Calculated properties

| Formula | Symmetry | System | Functional | Remark | Cell volume per atom [A^3/atom] | expt. |
|---|---|---|---|---|---|---|
| In₂S₃ (diindium trisulfide) | C2/m | - | LDA | - | 22.2 | In2S3 (R-3c): volume = 21.83 Å³/atom (diffraction) |
| Ga₂Zr | P6/mmm | - | MACE-MPA-0 (machine-learned potential) | - | 17.5 | Ga2Zr (Cmmm): volume = 17.69 Å³/atom (diffraction) |
| ordered CdS₀.₅Se₀.₅ | R3m | +1.5% biaxial strain in the (0001) plane | r²SCAN | - | 27.6 | - |
| Al₂Cu₃ | I4/mmm | - | r²SCAN | - | 12.6 | - |
| Ba₂Br₆KNa | R3 | +1.5% biaxial strain in the (0001) plane | optPBE-vdW | - | 40.2 | - |
| Sc₃Se₂Si | Immm | - | PBEsol | doubtful: it relaxed to a cell whose proportions differ from the given one's by over 8% | 19.7 | - |
| CsLiZrF6 | P312 | - | PBEsol | - | 18.5 | - |
| ZnTe (zinc telluride) | P6₄22 | -2.4% biaxial strain in the (11-20) plane | bond-order (force field) | doubtful: it relaxed to a cell whose proportions differ from the given one's by over 8% | 24.2 | unstrained ZnTe (F-43m): volume = 28.22 Å³/atom (diffraction) |
| PdRhTi₄ | P4/mmm | - | OFR2 | - | 15.3 | - |
| PoO₂ (polonium(IV) oxide) | Fm3̄m | +1% biaxial strain in the (001) plane | HISS+SOC | - | 13.4 | unstrained PoO2 (Fm-3m): volume = 14.93 Å³/atom (diffraction) |
| AlMo | Cmcm | - | HISS | - | 14.8 | - |
| AlAuHf | F4̄3m | +0.5% biaxial strain in the (001) plane | LDA | - | 19.7 | - |
| ordered MgS₀.₅Te₀.₅ | P3m1 | - | PET-OMAD-S (machine-learned potential) | - | 27.5 | - |
| Ba₂OTe | P4/nmm | - | PBEsol | - | 31.2 | volume = 31.49 Å³/atom (200 K, diffraction) |
| ScO (scandium(II) oxide) | P6₃/mmc | - | PET-OMat-S (machine-learned potential) | - | 11.3 | - |
| B3 burnt lime | - | - | PBEsol | - | 17.4 | CaO (Fm-3m): volume = 13.95 Å³/atom (298 K, diffraction) |
| Br₂Li₅N | Immm | - | HSE06 | - | 17.1 | - |
| AsCsMg₄P₂ | P4/mmm | - | PBEsol+D3(BJ) | - | 23.9 | - |
| AuHf₂Ru | Fm3̄m | - | TM | - | 17.8 | - |
| Ge₂PdPtTi₂ | P4̄m2 | - | r2SCAN+SOC | - | 17.4 | - |
| Ga₂InP₂Sb | Cm | - | r²SCAN | - | 24.9 | - |
| F₆Ge₄S | R3 | at 3 GPa | rVV10 | - | 15.7 | - |
| La₂STe₂ | R3̄m | - | HSE06+D3(BJ) | - | 33.0 | - |
| AgBaCaIrN | Imma | - | BEEF-vdW | - | 23.3 | - |
| KCl2 | I4/mmm | - | r2SCAN+D4 | - | 31.5 | - |
| AsGeLaRu₂ | I4mm | - | optB86b-vdW | - | 18.7 | - |
| 1T-NiTe2 | P-3m1 | - | LDA | - | 21.4 | volume = 22.94 Å³/atom (diffraction) |
| Ge₄Se₄SnTe | R3m | - | r2SCAN+rVV10 | - | 24.6 | - |
| AlBiS₃ | P2₁/m | - | MACE-MPA-0 (machine-learned potential) | - | 23.6 | - |
| Pb3CdSe4 | C2/m | - | HSE06 | - | 27.7 | - |
| Cu₂Pd | Fd3̄m | - | HSE06 | - | 13.0 | - |
| Fe₂P₂Y | I4/mmm | - | PET-OMat-S (machine-learned potential) | - | 13.9 | - |